Crystal & Symmetry & System & Theory & Remark & Computed smallest direct gap [eV] & expt. \\
\hline
Hf$_{2}$SnS$_{6}$ & C2/m & isolated sheet, 2-layer stack & HSE06@PBE & - & 2.454 & - \\
Hf2ZrS2Se4 & Cm & sheet, 2 layers & HSE06@PBE & - & 1.547 & - \\
MgSn$_{3}$O$_{4}$ & Pmm2 & isolated sheet, 1L & hybrid DFT (HSE06) & - & 3.586 & - \\
MgAl2H8 & P-3m1 & sheet, 3 layers & DFT-LDA & - & 4.400 & - \\
BiSbS3 & R3m & sheet, 3 layers & HSE06@PBE & - & 0.958 & - \\
wurtzite gallium phosphide(11-20) & P6$_{3}$mc & film thickness 11.6 Å & revPBE & - & 1.847 & GaP (P63mc): band gap = 2.19 eV (nanostructure, film, 10 K, photoluminescence excitation) \\
K$_{2}$RbCl$_{3}$ & I4/mmm & - & HSE06@PBE & - & 6.442 & - \\
WSeS (tungsten sulfoselenide) & P-3m1 & isolated sheet, 2-layer stack & LAK & - & 1.937 & WSeS (alloy, P63/mmc): optical gap = 1.77 eV (1 layer, micro-photoluminescence peak) \\
ordered Si$_{0.75}$Ge$_{0.25}$(010) & Imm2 & film thickness: 6.4 Å, termination: H & DFT-LDA & - & 1.046 & - \\
scheelite-type BaWO4 & I41/a & (001) surface, 9.7 Å film & HSE06@PBE & - & 6.275 & - \\
YSc2In2N5 & C2/m & (100) surface, 18.7 Å film & HSEsol & - & 0.599 & - \\
ZnHfSb$_{2}$(11-20) & R3m & film thickness 4.5 Å & DFT (PBE) & - & 0.702 & - \\
WS$_{2}$ (tungsten disulfide) & P6$_{3}$/mmc & isolated sheet, 3-layer stack & DFT (PBE) & - & 1.913 & bulk WS2 (P63/mmc): smallest direct gap = 2.0 eV (300 K, A exciton transition energy, exciton binding not added) \\
HfZrO4 & Pmmn & (010) surface, 5.4 Å film & HSE03 & - & 3.784 & - \\
Ir2Se3 & Pbcn & - & DFT (PBEsol) & doubtful: the gap is so narrow that the bands may be crossed or inverted & 0.061 & - \\
zinc-blende cadmium selenide(110) & - & film thickness 6.6 Å & HSEsol & - & 2.288 & bulk CdSe (zincblende, F-43m): band gap = 1.71 eV \\
ordered ZnS$_{0.5}$Se$_{0.5}$(010) & Pmc2$_{1}$ & film thickness 13.7 Å & PBE0@PBE & - & 3.381 & - \\
Al$_{4}$C$_{2}$Si & - & (11-20)-cut slab, film thickness ~7 Å, plane indexed on the ordered lattice, Ge replacing the outermost Si atoms & DFT (PBE) & - & 0.528 & - \\
Al$_{3}$P$_{2}$As(11-20) & P3m1 & film thickness 9.9 Å & DFT (r2SCAN) & - & 1.375 & - \\
CaCN2 & R-3m & (11-20) surface, 7.4 Å film & DFT (PBEsol) & - & 3.245 & - \\
ordered Sn$_{0.5}$Ge$_{0.5}$S & P2$_{1}$/m & isolated sheet, 2-layer stack & HSE06@PBE & - & 1.514 & - \\
Ge$_{4}$Si$_{3}$C(010) & Cm & film thickness 3.8 Å & DFT-LDA & - & 0.630 & - \\
YSc2N3 & I4/mmm & (110) surface, 4.6 Å film & hybrid DFT (HSE06) & - & 1.408 & - \\
P-gold(I) bromide & - & isolated sheet, 2-layer stack & HSE06@PBE & - & 2.585 & - \\
Sr$_{2}$PH(11-20) & P3m1 & film thickness 6.6 Å & DFT (PBEsol) & - & 1.067 & - \\
Na$_{2}$Be$_{2}$O$_{3}$(001) & P2$_{1}$/c & film thickness 4.9 Å & HSE06@PBE & - & 4.598 & - \\
ordered Ga$_{0.5}$Al$_{0.5}$N & - & (11-20)-cut slab, ca. 8 Å thick, outermost gallium exchanged for indium & HSE06@PBE & - & 2.424 & - \\
In3Ga2P3As2 & R3m & (11-20) surface, 4.1 Å film & DFT (PBEsol) & - & 1.835 & - \\
BiPO4 & Cmcm & (100) surface, 10.5 Å film & HSE06@PBE & - & 4.974 & - \\
ordered Ge$_{0.25}$Si$_{0.75}$O$_{2}$(010) & Cmmm & film thickness 9.1 Å & HSE06@PBE & - & 4.075 & - \\
ZnPS$_{3}$ & C2/m & isolated sheet, 2-layer stack & r2SCAN+D3(BJ) & - & 2.951 & - \\
GaAlNAs(11-20) & R3m & film thickness 5.3 Å & DFT (PBE) & - & 0.571 & - \\